Computed values

Compound  Symmetry  System  Method  Result  experiment
CuHfN2  P3m1  -  r²SCAN+rVV10  density of states within about 0.2 eV of the Fermi level 0.867 states/eV per atom; mean Fermi velocity 2.538 10⁵ m/s  -
SrAg2PbS4  I-42m  under uniaxial strain of -1.5% in the [100] direction  PBEsol  density of states within about 0.2 eV of the Fermi level 0.519 states/eV per atom; energy relative to the unstrained cell 1.204 meV/atom; uniaxial stress, positive in tension -1.159 GPa  -
MnFe2Pd3  P4/mmm  constrained to the MnFe2Co3 lattice  PBEsol+SOC  density of states within about 0.2 eV of the Fermi level 1.277 states/eV per atom; largest spin moment on one atom 3.422 μB; largest orbital moment on one atom, in size 0.057 μB  -
hcp iridium  P63/mmc  biaxially strained by +1.2% in the (11-20) plane  HSE06  density of states within about 0.2 eV of the Fermi level 0.943 states/eV per atom; mean Fermi velocity 6.664 10⁵ m/s; energy relative to the unstrained cell 9.262 meV/atom; mean in-plane stress, positive in tension 8.853 GPa  -
Ta4Mo3  I4/mmm  -  r2SCAN  density of states within about 0.2 eV of the Fermi level 0.842 states/eV per atom; shear modulus (Hill average) 55.16 GPa; Young's modulus (Hill average) 153.3 GPa; elastic constant C11 354.0 GPa; elastic constant C12 171.6 GPa; elastic constant C13 170.6 GPa  -
Ni4Au  R-3m  P = 6 GPa  LDA  density of states within about 0.2 eV of the Fermi level 1.602 states/eV per atom; spin polarisation near the Fermi level -75.20 %; largest spin moment on one atom 0.621 μB  -
HfRuIrGa  F-43m  -  r2SCAN  density of states within about 0.2 eV of the Fermi level 0.075 states/eV per atom; shear modulus (Hill average) 116.8 GPa; Young's modulus (Hill average) 300.5 GPa; elastic constant C11 384.1 GPa; elastic constant C12 159.2 GPa; elastic constant C44 119.8 GPa  -
CoCu5  Cmmm  -  AM05  density of states within about 0.2 eV of the Fermi level 0.882 states/eV per atom; spin polarisation near the Fermi level -65.72 %; largest spin moment on one atom 1.298 μB  -
AgCdBi  C2/m  on the lattice of AgZnBi  r2SCAN  density of states within about 0.2 eV of the Fermi level 0.269 states/eV per atom  -
Ti6Ga2C  P4/mmm  under uniaxial strain of +1% in the [001] direction  r2SCAN  density of states within about 0.2 eV of the Fermi level 0.948 states/eV per atom; energy relative to the unstrained cell 0.726 meV/atom; uniaxial stress, positive in tension 1.504 GPa  -
anti-ThCr2Si2-type Er2BiO2  I4/mmm  -  HSE06  density of states within about 0.2 eV of the Fermi level 0.096 states/eV per atom; spin polarisation near the Fermi level 0.02 %; largest spin moment on one atom 2.966 μB  -
V5Ni  P2/m  biaxially strained by +0.5% in the (001) plane  r²SCAN+rVV10  density of states within about 0.2 eV of the Fermi level 1.178 states/eV per atom; energy relative to the unstrained cell 0.576 meV/atom; mean in-plane stress, positive in tension 1.260 GPa  -
NbMo7  Im-3m  -  LDA  density of states within about 0.2 eV of the Fermi level 0.613 states/eV per atom  -
Co2AlSi2  P-3m1  biaxially strained by +1% in the (0001) plane  r²SCAN+rVV10  density of states within about 0.2 eV of the Fermi level 0.298 states/eV per atom  -
SrPdAu4  F-43m  -  HISS+SOC  density of states within about 0.2 eV of the Fermi level 0.171 states/eV per atom  -
L12 Fe3Ge  -  biaxially strained by -1.6% in the (001) plane  mBEEF  density of states within about 0.2 eV of the Fermi level 0.514 states/eV per atom; mean Fermi velocity 4.339 10⁵ m/s; spin polarisation near the Fermi level 4.65 %; largest spin moment on one atom 2.561 μB; energy relative to the unstrained cell 2.423 meV/atom; mean in-plane stress, positive in tension -2.748 GPa  unstrained Fe3Ge (Pm-3m): ordered moment = 2.2 μB (for Fe, magnetization and Mossbauer spectroscopy)